DFT results

Crystal  Space group  observed  Method  Remark  Top optical phonon [cm-1]
monoclinic Bi4Se5S  C2/m, no. 12  -  r²SCAN+rVV10  has imaginary modes; without LO-TO splitting  205
monoclinic barium neodymium beryllium oxide BaNd2BeO5  P2_1/c, no. 14  -  DFT-r2SCAN  without LO-TO splitting  799
orthorhombic NH4Sn(HPO4)F  Pnma, no. 62  -  r²SCAN+rVV10  has imaginary modes; without LO-TO splitting  3437
monoclinic NiS6F2  C2/m, no. 12  -  r²SCAN+rVV10  without LO-TO splitting  627
CuSbTeO6  P-31c  -  DFT-r2SCAN  has imaginary modes; without LO-TO splitting  625
CuMoSbO6  P42nm  -  r²SCAN+U  has imaginary modes; without LO-TO splitting  820
tetragonal barium indium telluride BaIn2Te4  P4/nbm, no. 125  -  r²SCAN+rVV10  without LO-TO splitting  195
elpasolite Rb2NaGaF6  -  -  DFT-r2SCAN  without LO-TO splitting  531
stannite-type Cu2ZnGeTe4  -  -  r²SCAN+rVV10  without LO-TO splitting  227
BiCoRuO6  P312  -  r²SCAN+U  without LO-TO splitting  650
monoclinic CaV(AsO4)2  C2/m, no. 12  -  r²SCAN+U  has imaginary modes; without LO-TO splitting  936
monoclinic barium bismuth oxide  C2/m, no. 12  highest zone-centre phonon = 565 cm⁻¹ (breathing-distorted perovskite, Raman scattering)  DFT-r2SCAN  without LO-TO splitting  516
rhombohedral potassium strontium chromium oxide K2SrCr2O8  R-3m, no. 166  -  DFT-r2SCAN  has imaginary modes; without LO-TO splitting  965
CdSb2O6  P-31m  -  DFT-r2SCAN  without LO-TO splitting  665
orthorhombic BaCaSn intermetallic  Pnma, no. 62  -  DFT-r2SCAN  without LO-TO splitting  172
tetragonal Fe3Ni2 intermetallic  P4/mmm, no. 123  -  DFT-r2SCAN  has imaginary modes; without LO-TO splitting  304
Sr2HfRuO6  I4/m  -  PBEsol+U  without LO-TO splitting  812
C15 ZrZn2  Fd-3m, no. 227  -  DFT-r2SCAN  without LO-TO splitting  264
rhombohedral potassium holmium sulfide KHoS2  R-3m, no. 166  -  r²SCAN+rVV10  without LO-TO splitting  283
Ca3Ti2O7  Cmc21  -  DFT-r2SCAN  without LO-TO splitting  805
monoclinic Ge2SeS3  Cm, no. 8  -  r²SCAN+rVV10  without LO-TO splitting  439
monoclinic iridium vanadium oxide IrVO5  C2/c, no. 15  -  DFT-r2SCAN  without LO-TO splitting  913
BiGaO3  R3c  -  DFT-r2SCAN  without LO-TO splitting  690
monoclinic lead palladium chloride Pb2PdCl6  P2_1/c, no. 14  -  r²SCAN+rVV10  without LO-TO splitting  328